Compound; Space group; Case; Method; Remark; Result; experiment
wurtzite BP; -; -; TASK; -; calculated Eg (direct) 2.812 eV; BP (F-43m): smallest direct gap 4.25 eV (film, photo- and electroreflectance)
TaSe2; -; sheet, -2% uniaxial strain in its plane, at right angles to a shortest lattice vector; GGA-PBEsol; -; "nearest-neighbor distance averaged over all atoms 2.570 Å; height difference Δz between the highest and lowest atoms 3.353 Å; smallest first-neighbour distance of selenium 2.570 Å; maximum distance from Se to its first-shell neighbors 2.589 Å; in-plane lateral strain 0.811 %"; -
In2PAs; P-4m2, No. 115; biaxial ε∥ = +2%, (110) plane; PET-OMAD-S (machine-learned potential); -; min. optical phonon freq. at Γ (imag. as negative) 59.16 cm-1; -
W3MoSe8; Imm2, No. 44; +3% strain along the [001] axis, no transverse cell relaxation; rVV10; -; "hole conductivity effective mass (directional harmonic mean) 0.870 m_0; strain energy 9.520 meV/atom; stress along the uniaxial loading direction (positive for tension) 4.648 GPa"; -
Y2Al3BN6; Cm, No. 8; -; GGA-PBE; doubtful; hole conductivity effective mass (directional harmonic mean) 3.642 m_0; -
cubic perovskite PbSnO3; Pm-3m, No. 221; -; GLLB-SC; -; hole conductivity effective mass (directional harmonic mean) 1.095 m_0; -
CsTlF3; Fm-3m, No. 225; biaxial ε∥ = -1.6%, (110) plane; GGA-PBE; -; "strain energy 1.702 meV/atom; avg. in-plane stress (+ = tension) -0.723 GPa"; -
Ga2PSb; P-4m2, No. 115; biaxial ε∥ = +1%, (001) plane; GGA-PBEsol; without LO-TO splitting; ω_max(Γ) 316 cm-1; -
NaLaTi2O6; Amm2, No. 38; sheared by +5.4% between the [010] and [001] axes; GGA-PBE; doubtful; hole conductivity effective mass (directional harmonic mean) 1.348 m_0; -
WNb3; P4/mmm, No. 123; biaxial ε∥ = -0.8%, (100) plane; PET-OMat-S (machine-learned potential); -; min. optical phonon freq. at Γ (imag. as negative) 130.5 cm-1; -
CSi3; P-4m2, No. 115; -; MACE-MPA-0 (machine-learned potential); "doubtful: it relaxed to a cell whose proportions differ from the given one's by over 8%; without LO-TO splitting"; ω_max(Γ) 538 cm-1; -
CdZnIn4O8; F-43m, No. 216; -; HSE06@PBE; -; calculated Eg (direct) 2.640 eV; -
Ba2TiVS6; P-3m1, No. 164; -; GGA-PBEsol; -; maximum site-projected spin moment 0.283 Bohr magnetons; -
TiTa3Mo4; Cmm2, No. 35; biaxial ε∥ = +0.5%, (010) plane; GGA-PBEsol; -; volume per atom 16.3 Å³ per atom; -
ReB4; Immm, No. 71; -; GGA-PBE; -; ΔEf -0.07 eV/atom; -
H4FeNiO4; P2/m, No. 10; -; LDA; -; volume per atom 7.0 Å³ per atom; -
AgAsSe2; R-3m; at 1.5 GPa; GGA-PBEsol; -; "electronic density of states near the Fermi level (within about 0.2 eV) 0.165 states/eV per atom; mean carrier speed at the Fermi energy 5.270 10⁵ m/s"; -
LaScAl2O6; Fm-3m, No. 225; -; r²SCAN; -; calculated band gap 2.14 eV; -
PdAu; R-3m, No. 166; biaxial ε∥ = -0.5%, (10-10) plane; WC; -; calculated band gap 0.00 eV; -
Au4OS; P-43m; -; revPBE; -; hole conductivity effective mass (directional harmonic mean) 0.291 m_0; -
D022 TaAl3; -; -; GGA-PBE; -; volume per atom 15.9 Å³ per atom; volume 15.75 Å³/atom (293 K, diffraction)
TiSi3C4; P3m1; -; GGA-PBE; -; calculated band gap 1.09 eV; -
Pt2AuAg; C2/m; -; WC; -; electronic density of states near the Fermi level (within about 0.2 eV) 0.478 states/eV per atom; -
SrCo2Si2O7; Pmn21; -; PBE+U; -; volume per atom 13.7 Å³ per atom; -
BaI2; P-62m; -; PET-OMAD-S (machine-learned potential); -; elastic stiffness coefficient c44 12.34 GPa; -
Na7LiB4O10; P1, No. 1; -; GGA-PBE; doubtful; hole conductivity effective mass (directional harmonic mean) 6.726 m_0; -
Nb2WMo; P2/m; -3.6% biaxial strain in the (100) plane; PET-OMat-S (machine-learned potential); -; "strain energy 33.05 meV/atom; avg. in-plane stress (+ = tension) -9.593 GPa"; -
BaSrZrSnO6; F-43m; +1.6% biaxial strain in the (001) plane; MACE-MPA-0 (machine-learned potential); -; volume per atom 15.0 Å³ per atom; -
Mg2GeO4; P-3m1; -1.6% uniaxial strain along [11-20]; PET-MAD-S 1.6+D3(BJ) (machine-learned potential); -; volume per atom 10.7 Å³ per atom; unstrained Mg2GeO4 (Fd-3m): volume 10.01 Å³/atom (diffraction)
Ge2SnSe2Te; Imm2, No. 44; -; r2SCAN+rVV10; -; calculated band gap 0.00 eV; -
LiLaTi2O6; I-42m; at 6 GPa; r²SCAN; doubtful; effective mass of electrons 0.78 m_0; -
RuCoAl2; Fm-3m, No. 225; -; GGA-PBEsol; -; "D_calc 7.235 g cm⁻³; nearest-neighbor distance averaged over all atoms 2.517 Å; lattice parameter a 5.813 Å; avg. NN distance at the Co site (8 neighbors) 2.517 Å"; -